Computed values

tetragonal Ba2ZrGeO6 [P4/mmm] / DFT (PBEsol) / incompressibility 163 GPa
trigonal RaMgBiH [P3m1] / hybrid DFT (HSE06) / E_f -0.70 eV/atom
monoclinic W3CuAl2 [P2/m] / EAM (force field) (remark: without LO-TO splitting) / highest Γ-point phonon frequency 286 1/cm
tetragonal SnSi7 [P-4m2], (001) in-plane biaxial strain of +1%, no out-of-plane cell relaxation / HSE12s / computed minimum vertical band gap 0.863 eV
rhombohedral NiPt2Ag3Bi6 [R-3] / AM05 / volume per atom 23.3 Å3/atom
monoclinic Mg2Cd4TeSSe4 [C2/m], (001) in-plane biaxial strain of -1.5% / hybrid DFT (HSE06) / computed minimum vertical band gap 0.470 eV / strain energy 3.905 meV per atom / mean biaxial stress (tension positive) -1.880 GPa
tetragonal Au2PdSn [I-4m2] / MACE-MPA-0 (machine-learned potential) / incompressibility 109 GPa
HgIn4As4Se [R3m], on the lattice of HgIn4As4S / DFT (PBEsol) (remark: without LO-TO splitting) / highest Γ-point phonon frequency 226 1/cm
elpasolite Cs2LiLaCl6 [Fm-3m] / DFT (LDA) / computed minimum vertical band gap 4.786 eV
trigonal CdZn2Se3 [P3m1], pressurized to 1.5 GPa / hybrid DFT (HSE06) / computed band gap 1.86 eV
orthorhombic Mg2CdHgSSe3 [Amm2] / DFT (r2SCAN) / volume per atom 26.8 Å3/atom
YMoGe [P4/nmm] / r2SCAN+rVV10 / computed band gap 0.00 eV
Pt2Rh [I4/mmm] / r2SCAN+rVV10 / volume per atom 14.7 Å3/atom
cubic MgS2 [Pa-3], (001) in-plane biaxial strain of +1% / r2SCAN0 (remark: doubtful: the step to a band edge, which was taken from another method's bands, may not hold here) / computed band gap 4.55 eV
cubic Zr6AgIn [Pm-3] / DFT (r2SCAN) / E_f -0.17 eV/atom
MgCdSi2P4 [I-4] / DFT (r2SCAN) / electron effective mass 0.40 mₑ
triclinic Mg2Cd2Se3S [P1] / PBEsol+D3(BJ) (remark: doubtful: it includes the strain energy of another functional's geometry) / E_f -0.85 eV/atom
hexagonal MoNiCu [P-6m2] / DFT (PBEsol) / lowest zone-centre optic mode frequency (negative when imaginary) 113.0 1/cm
cubic CdF2, uniaxial [111] strain of -2.25% / DD-r2SCANH / computed minimum vertical band gap 7.941 eV [observed: unstrained CdF2 (Fm-3m): smallest direct gap = 8.4 eV]
cubic CaIn3 [Fm-3m] / DFT (LDA) / elastic stiffness c11 40.02 GPa / elastic stiffness c12 48.83 GPa / elastic stiffness c44 11.44 GPa
cubic Ti3PbB [Pm-3m] / DFT (PBEsol) / Poisson's ratio (Hill) 0.242 / longitudinal acoustic velocity (polycrystalline average) 5.691 km s⁻¹ / vt (polycrystal) 3.320 km s⁻¹ / elastic-constant Debye temperature TD 435.7 K
orthorhombic MgAs2 [Pna21] / DFT (r2SCAN) / lowest zone-centre optic mode frequency (negative when imaginary) 39.61 1/cm / average high-frequency dielectric constant 7.823 / directionally averaged long-wavelength refractive index 2.797
TaNi2Si2 [I4/mmm] / hybrid DFT (HSE06) (remark: without LO-TO splitting) / highest Γ-point phonon frequency 566 1/cm
hexagonal ZrAgAl [P-6m2], uniaxial [0001] strain of -0.75% / hybrid DFT (HSE06) / computed band gap 0.00 eV